{"formula": "chalcopyrite CuInSe2", "sg": "I-42d", "xc": "r2SCAN+rVV10", "net spin moment [μB/atom]": 0.0}
{"formula": "DyFeSi", "sg": "P4/nmm", "xc": "r2SCAN meta-GGA", "remark": "4f moments left out", "net spin moment [μB/atom]": 0.0, "observed": "saturation moment per atom = 1.73 μB (PbFCl type)"}
{"formula": "BaPd5", "sg": "P6/mmm", "xc": "DFT (PBEsol)", "net spin moment [μB/atom]": 0.0}
{"formula": "Cu2SiTe3", "sg": "Cc", "xc": "r2SCAN meta-GGA", "net spin moment [μB/atom]": 0.0}
{"formula": "Bi3ReO8", "sg": "I2_13", "xc": "r2SCAN meta-GGA", "net spin moment [μB/atom]": 0.0}
{"formula": "PtTe", "sg": "R-3m", "xc": "r2SCAN+rVV10", "net spin moment [μB/atom]": 0.0}
{"formula": "Ac2RuSiAs", "sg": "P4/nmm", "xc": "r2SCAN meta-GGA", "net spin moment [μB/atom]": 0.0}
{"formula": "ZrMnP", "sg": "Pnma", "xc": "r2SCAN meta-GGA", "remark": "the magnetic order is undecided", "net spin moment [μB/atom]": 0.7, "observed": "saturation moment per atom = 0.6 μB (orthorhombic TiNiSi-type, 2 K, magnetometry)"}
{"formula": "LaRh3Si2", "sg": "Imma", "xc": "r2SCAN meta-GGA", "net spin moment [μB/atom]": 0.0}
{"formula": "PbZn2TiO6", "sg": "R3", "xc": "r2SCAN+rVV10", "net spin moment [μB/atom]": 0.0}
{"formula": "PbSi2O5", "sg": "Pmn2_1", "xc": "r2SCAN meta-GGA", "net spin moment [μB/atom]": 0.0}
{"formula": "RbLiY2O4", "sg": "R-3m", "xc": "r2SCAN meta-GGA", "net spin moment [μB/atom]": 0.0}
{"formula": "LaCuPb", "sg": "F-43m", "xc": "r2SCAN meta-GGA", "net spin moment [μB/atom]": 0.0}
{"formula": "SmRh6Ge4", "sg": "P-6m2", "xc": "r2SCAN meta-GGA", "remark": "4f moments left out", "net spin moment [μB/atom]": 0.0, "observed": "saturation moment per atom = 0.03091 μB (0.4 K, magnetisation)"}
{"formula": "CaAg2", "sg": "Imma", "xc": "r2SCAN meta-GGA", "net spin moment [μB/atom]": 0.0}
{"formula": "La4C2Br5", "sg": "Immm", "xc": "r2SCAN+rVV10", "net spin moment [μB/atom]": 0.0}
{"formula": "Na2Eu2Ir", "sg": "P-3m1", "xc": "r2SCAN+rVV10", "remark": "the magnetic order is undecided", "net spin moment [μB/atom]": 0.0}
{"formula": "KLiS", "sg": "P4/nmm", "xc": "r2SCAN meta-GGA", "net spin moment [μB/atom]": 0.0}
{"formula": "BaGe", "sg": "Cmcm", "xc": "r2SCAN+rVV10", "net spin moment [μB/atom]": 0.0}
{"formula": "Ra2SrTeO6", "sg": "Fm-3m", "xc": "r2SCAN meta-GGA", "net spin moment [μB/atom]": 0.0}
{"formula": "SrPtGe3", "sg": "I4mm", "xc": "r2SCAN+rVV10", "net spin moment [μB/atom]": 0.0}
{"formula": "potarite (PdHg)", "sg": "P4/mmm", "xc": "DFT (PBE)", "net spin moment [μB/atom]": 0.0}
{"formula": "CoAuO2", "sg": "R-3m", "xc": "r2SCAN+rVV10", "net spin moment [μB/atom]": 0.0}
{"formula": "BaYbSbH", "sg": "P4/nmm", "xc": "r2SCAN+rVV10", "net spin moment [μB/atom]": 0.0}